Calculated properties

With r2SCAN, we obtain for VNbSi4 (P2, #3) a magnetic moment of 0.00 μB/atom.
Calculations on BeCo2B2 (P4/mbm, #127) with r2SCAN yield a magnetic moment of 0.36 μB/atom.
With r2SCANh, we obtain for FeDyO3 (Pnma, #62) (remark: 4f levels left out) a calculated band gap of 3.06 eV. When FeDyO3 (Pnma) is measured, the band gap is 2.1 eV (nanostructure).
With r2SCAN+D4, we obtain for the (010) face of Si2Se (Cmcm, #63) an ionization potential of 4.81 eV.
Calculations on ZnTi2N (Cmcm, #63) (compare: mixture) with PBEsol against the same mixture relaxed again yield an energy in PBEsol above the mixture of its competing phases of -15 meV per atom.
Calculations on Y6SbS4 (C2/m, #12) with r2SCAN yield a volume of 24.2 Å³/atom.
Calculations on the (112) face of Al2Zn2Ce (I4/mmm, #139) with r2SCAN (remark: on (112), with the saddle 0.74 eV below the gas) yield a barrier to splitting gaseous CO2 in r2SCAN of 0.00 eV.
With r2SCAN, we obtain for BeSr2O3 (Cmce, #64) an elongation of the equilibrium shape of 1.02, a flatness of the equilibrium shape of 1.266, a share of the equilibrium shape on its main form of face of 38 %, a mean surface energy of the equilibrium shape of 0.84 J/m², a formation energy of a 5 nm particle of -2.878 eV per atom and a sphericity of the equilibrium shape of 0.90.
With G0W0@r2SCAN, with the vacuum from r2SCAN, we obtain for the (0001) face of Na2GeTeO6 (P-31c, #163) an electron affinity by G0W0 of 0.80 eV and an ionisation energy by G0W0 at the most stable face of 6.77 eV.
With r2SCAN+D4, we obtain for SiSeS (Ima2, #46) a magnetic moment of 0.00 μB/atom.
Calculations on W2Sc5C7 (C2/m, #12) with r2SCAN+rVV10 yield a shear modulus of 136 GPa and a Young's modulus of 334 GPa.
Calculations on Ti2CaRaO6 (P4/mmm, #123) with HSE06 yield a volume of 12.2 Å³/atom.
With a calculation of effective masses (r2SCAN on HSE06's structure, without spin-orbit coupling), we obtain for Ag3PS4 (Pmn21, #31) a holes' distance to the next band at their edge of 0.32 eV.
With r2SCAN+rVV10, we obtain for VS3 (P21/m, #11) a magnetic moment of 0.00 μB/atom.
With r2SCAN, we obtain for Ir7CrN16 (P1, #1) a volume of 9.1 Å³/atom.
Calculations on TiZn16Ge8Si7N32 (P1, #1) with r2SCANh yield a calculated band gap of 4.04 eV.
Calculations on Pt2PdTa (Pmmn, #59) with r2SCAN yield a volume of 15.4 Å³/atom.
With r2SCAN+rVV10, we obtain for Hf2Y2N3 (C2/m, #12) a formation energy of -1.74 eV/atom.
With r2SCAN, we obtain for Ca7Sn16IrO32 (P1) a formation energy of -1.95 eV/atom.
With r2SCAN+rVV10, we obtain for CuCe2Ge3 (P-6m2, #187) a formation energy of -0.68 eV/atom.
Calculations on the (0001) face of Ba2SrAs2O8 (R-3m, #166) with r2SCAN yield an ionization potential of 4.49 eV.
Calculations on the (10-14) surface of RbScO2 (R-3m) with r2SCAN+rVV10 yield a surface energy of 0.63 J/m2.
With r2SCAN, we obtain for the (110) face of eta-Fe3Nb3N (Fd-3m, #227) a surface energy of 2.67 J/m2.
With r2SCAN, we obtain for the (113) face of Pd6NbZr (P4/mmm, #123) a work function of 4.53 eV.